Calculated properties

compound	symmetry	system	theory	remark	result	observed
Mo2SSeTe2	Cm	sheet, 3 layers	HSE06+D3	doubtful	CBM depth below vacuum 4.08 eV	-
monoclinic TiS₃ (titanium trisulfide)	#11	point defect In_S (site 1 of 3), substitution level 1/24	DFT-HSE06	-	calculated widest gap in the density of states around EF 0.774 eV; calculated HOMO-LUMO energy gap ΔEHL 0.000 eV	undoped TiS3 (P21/m): band gap = 0.9 eV (77 K, photocurrent spectroscopy)
GaAl2N2P	P3m1	(11-20) surface, 6.7 Å film	HISS	-	ionization potential 5.74 eV	-
corundum-type vanadium sesquioxide	-	point defect Mn_V, substitution level 1/16	r²SCAN+rVV10	-	density of states within about 0.4 eV of the Fermi energy 0.453 states/eV per atom; near-EF spin polarization 99.24 %; total magnetic moment per cell 34 μ_B; largest on-site spin moment 4.035 μ_B	-
orthorhombic Mg₄La₂PtAg	#38	-	DFT-PBEsol	-	density of states within about 0.4 eV of the Fermi energy 0.615 states/eV per atom	-
orthorhombic HfZr₅N₃	#65	-	HSE12s	-	density of states within about 0.4 eV of the Fermi energy 0.369 states/eV per atom	-
triclinic In₆AlSb₇	#1	point defect Vac_In⁰ (site 2 of 6), 28 atoms per supercell	DFT-PBEsol	-	average displacement of first-nearest-neighbor atoms away from the defect site -0.476 Å; maximum displacement of a host atom from its unrelaxed position 0.627 Å	-
tetragonal V₃Mn₂Fe	#123	-	PET-OMat-S (machine-learned potential)	-	Voigt–Reuss–Hill shear modulus 103.4 GPa; Young's modulus (Voigt–Reuss–Hill average) 267.3 GPa; elastic stiffness constant C11 386.5 GPa; elastic stiffness constant C12 134.6 GPa; elastic stiffness constant C13 122.4 GPa; elastic stiffness constant C33 399.3 GPa	-
(001) orthorhombic Sc₅Rh₆Ga surface	#71	20.0 Å slab	r²SCAN+SOC	-	E_vac − EF 4.04 eV	-
NbRh5	Cmmm	-	PET-OMAD-S (machine-learned potential)	-	softest optical mode frequency at q = 0 (negative if unstable) 148.6 cm^-1	-
BeZn3SeTe3	Cm	(010) surface, 4.1 Å film	DFT-HSE06	-	E_surf 0.19 J/m2	-
AlB2-type hafnium diboride	-	point defect Rh_Hf, substitution level 1/8	DFT-HSE06	-	density of states within about 0.4 eV of the Fermi energy 0.166 states/eV per atom	-
KPbF2Br	Cmcm	(100) surface, 5.9 Å film	DFT-PBEsol	-	E_surf 0.31 J/m2	-
orthorhombic Co₂Pt₂Cu₅	#44	-	vdW-DF-C09	-	density of states within about 0.4 eV of the Fermi energy 0.849 states/eV per atom; near-EF spin polarization -61.06 %; largest on-site spin moment 1.762 μ_B	-
ScZr2Zn3	P4/mmm	neutral Zr vacancy, 24-atom cell, from the pure elements	r²SCAN+rVV10	-	defect formation energy 2.36 eV	-
(001) monoclinic Sc₃Te₄ surface	#12	6.3 Å slab	r²SCAN+D3(BJ)-ATM	-	E_vac − EF 4.86 eV	-
Nb3Si2	P4/mbm	Ge substituting for Si, 1 in 12	r²SCAN-L	-	density of states within about 0.4 eV of the Fermi energy 0.575 states/eV per atom	-
Ta5Mo4	I4/mmm	(110) surface, 20.4 Å film	DFT-r2SCAN	-	density of states within about 0.2 eV of the Fermi energy 0.717 states/eV per atom	-
tetragonal Y₂CoAl	#123	-	DFT-HSE06	-	density of states within about 0.2 eV of the Fermi energy 0.357 states/eV per atom; near-EF spin polarization 6.57 %; largest on-site spin moment 1.765 μ_B	-
hexagonal W₂N (ditungsten nitride)	#194	point defect Vac_N⁰, 24 atoms per supercell	DFT-r2SCAN	-	density of states within about 0.4 eV of the Fermi energy 0.627 states/eV per atom	-
tetragonal AgCu₇	#139	-	EAM (force field)	-	Voigt–Reuss–Hill shear modulus 46.41 GPa; Young's modulus (Voigt–Reuss–Hill average) 125.6 GPa; elastic stiffness constant C11 176.5 GPa; elastic stiffness constant C12 130.0 GPa; elastic stiffness constant C13 125.6 GPa; elastic stiffness constant C33 167.8 GPa	-
(001) triclinic MnIr₂Ni₆ surface	#2	16.2 Å slab	DFT-r2SCAN	not the ground state	E_vac − EF 4.40 eV	-
PtPd2Ag3	P-3m1	neutral Ag vacancy, 36-atom cell	DFT-PBEsol	-	density of states within about 0.4 eV of the Fermi energy 0.723 states/eV per atom	-
ScIn	P4/mmm	Hf substituting for Sc, 1 in 16	DFT-r2SCAN	-	ΔE_sub 0.77 eV	-